Simulation summary

At the DFT-PBEsol level, cubic NaAg3I4 (space group P-43m) (ε_biax = -0.75% in the (001) plane) shows a calculated lowest direct bandgap of 1.675 eV.
At the B3LYP level, monoclinic ordered Si0.5Ge0.5 (space group P21/m) (ε_biax = -2.4% in the (001) plane) shows a calculated lowest direct bandgap of 1.395 eV.
At the DFT (LDA) level, cubic GaP (space group F-43m) (keeping the GaAs lattice) shows a calculated lowest direct bandgap of 0.880 eV. When unstrained GaP (zincblende, F-43m) is measured, the smallest direct gap is 2.78 eV (300 K, at zone centre).
At the HSE06@PBE level, AlBP2 (space group P3m1) shows a calculated lowest direct bandgap of 1.770 eV.
According to LDA (VWN), trigonal MgSiN2 (space group P3m1) has a calculated lowest direct bandgap of 1.663 eV. In experiments on MgSiN2 (Pna21), the smallest direct gap is 6.35 eV (film, optical transmittance).
According to GW (G0W0@PBEsol), tetragonal GaAl2P3 (space group I-4m2) (+2% equibiaxial strain in (100), other strain components zero) has a calculated lowest direct bandgap of 2.529 eV.
According to GW (G0W0@PBE), tetragonal ordered Hf0.25Zr0.75O2 (space group P-4m2) has a calculated lowest direct bandgap of 5.709 eV.
According to DFT-PBEsol, rhombohedral ordered ZnS0.5Se0.5 (space group R3m) has a calculated lowest direct bandgap of 1.417 eV.
According to TPSS, BaCl2 (space group P-62m) has a calculated lowest direct bandgap of 4.840 eV.
At the GW (G0W0@PBEsol) level, A-type Y2O3 (space group P-3m1) (+2% biaxial strain in the (11-20) plane) shows a calculated lowest direct bandgap of 5.916 eV. In experiments on unstrained Y2O3 (Ia-3), the band gap is 5.6 eV (approximate value).
According to HSE06@PBE, Li2BiNbO6 (space group R3) (+2% biaxial strain in the (10-10) plane) has a calculated lowest direct bandgap of 2.638 eV.
According to HSE06@PBE, a 2D sheet of MoSeTe (-0.75% in-plane uniaxial strain perpendicular to the shortest lattice vector) has a calculated lowest direct bandgap of 1.759 eV.